First-principles data

[HSE06 hybrid DFT] CaH4O2Br2 (C2/m): computed smallest direct gap = 6.072 eV
[rVV10] BTeF (Amm2): computed smallest direct gap = 1.495 eV
[HSE06 hybrid DFT] SrBa₃S₄ (R3̄m): computed smallest direct gap = 3.385 eV
[r2SCAN meta-GGA] Sr₃Ca₃GeO₈ (C2/m), -1.5% (001) biaxial strain: computed smallest direct gap = 2.616 eV
[TASK] Pb2CdI6 (P-31m): computed smallest direct gap = 3.749 eV
[HISS] MgTi2O5 (Cmcm), on the lattice of MgHf2O5: computed smallest direct gap = 4.895 eV [lab value: unstrained MgTi2O5 (Cmcm): band gap 3.6 eV (298 K)]
[HSE06 hybrid DFT] cubic boron arsenide (F4̄3m), +2% (110) biaxial strain, out-of-plane dimension fixed: computed smallest direct gap = 3.806 eV, energy relative to the unstrained cell = 12.64 meV/atom, mean in-plane stress, positive in tension = 7.218 GPa [lab value: unstrained BAs (F-43m): smallest direct gap 4.12 eV (298 K, ellipsometry)]
[DFT-LDA] GeMg₄SeTe₄ (I4/mmm), under 4 GPa pressure: computed smallest direct gap = 0.754 eV
[DFT-LDA] CaTi2O4-type magnesium aluminum oxide: computed smallest direct gap = 5.084 eV
[HSE06 hybrid DFT] InGa₃P₂As₂ (Amm2): computed smallest direct gap = 1.299 eV
[r²SCAN+D4] TeO2 (Fdd2): computed smallest direct gap = 4.453 eV [lab value: TeO2 (alpha-TeO2 (paratellurite), P41212): smallest direct gap 3.79 eV (powder, diffuse reflectance spectroscopy)]
[HSE06 hybrid DFT] MgHgS₂ (R3̄m): computed smallest direct gap = 3.133 eV, hole mass (harmonic mean over directions) = 0.933 m_e
[M06-HF] indium monoxide (I4/mmm), under 8 GPa pressure: computed smallest direct gap = 8.540 eV
[QSGW] zinc metagermanate (R3̄), lattice fixed to that of ZnSnO₃: computed smallest direct gap = 4.126 eV
[HISS] SrCuAgGeS₃Se (P1) (remark: doubtful: this method may have relaxed the cell to another structure than the given one): computed smallest direct gap = 2.593 eV
[r2SCAN meta-GGA] YInOSe₂ (Aem2), lattice fixed to that of LaInOSe₂: computed smallest direct gap = 1.308 eV
[HSE06 hybrid DFT] ScInAl₂O₆ (P3̄m1), under 12 GPa pressure: computed smallest direct gap = 5.303 eV
[HISS] strontium zinc oxide (P3₁21), lattice fixed to that of BaZnO₂: computed smallest direct gap = 4.284 eV [lab value: SrZnO2 (Pnma): band gap 3.95 eV (nanostructure, optical absorption edge)]
[r2SCAN meta-GGA] AlBSb₂ (Pmn2₁) (remark: doubtful: the gap is so narrow that the bands may be crossed or inverted): computed smallest direct gap = 0.097 eV
[TASK] CaSrGe (F-43m): computed smallest direct gap = 1.123 eV
[DD-RSH-CAM] AlGa₃Se₄F₄ (P3m1): computed smallest direct gap = 4.448 eV
[PBEsol0] AlSe (R-3m): computed smallest direct gap = 3.523 eV
[B3PW91] Li₂ZnSnSe₂Te₂ (C2): computed smallest direct gap = 1.988 eV
[HSE06 hybrid DFT] Cd₄Zn₃S₅Te₂ (R3m), +1% (0001) biaxial strain: computed smallest direct gap = 0.550 eV, energy relative to the unstrained cell = 1.516 meV/atom, mean in-plane stress, positive in tension = 0.934 GPa
[DFT-LDA] B₄P₂AsSb (Amm2), under 10 GPa pressure: computed smallest direct gap = 0.776 eV
[vdW-DF3-opt1] BeCd₃SeTe₃ (Cm): computed smallest direct gap = 0.715 eV
[r²SCAN0+SOC] InGaAl₄N₃P₃ (Cm), uniaxial strain ∥ [100]: +3%, transverse dimensions constant: computed smallest direct gap = 1.876 eV, energy relative to the unstrained cell = 9.658 meV/atom, uniaxial stress, positive in tension = 6.508 GPa
[DD-r²SCANH] LiGeF₃ (R3m): computed smallest direct gap = 8.277 eV
[HSE06 hybrid DFT] strontium titanium oxide (R3̄): computed smallest direct gap = 5.436 eV [lab value: SrTiO3 (cubic perovskite, Pm-3m): smallest direct gap 3.75 eV (Γ-Γ)]
[HSE06 hybrid DFT] GaAl3N4 (P-4m2): computed smallest direct gap = 4.604 eV [lab value: Al0.75Ga0.25N (alloy, wurtzite, P63mc): band gap 5.25 eV (film, 300 K, deep-UV photoluminescence)]
[HSE06 hybrid DFT] Zn₂SSe (R3m): computed smallest direct gap = 2.629 eV
[GW (G0W0 from r²SCAN)] AgInTe2 (I-42m), -0.5% biaxial strain in the (110) plane: computed smallest direct gap = 1.870 eV [lab value: unstrained AgInTe2 (I-42d): smallest direct gap 1.12 eV (300 K, absorption)]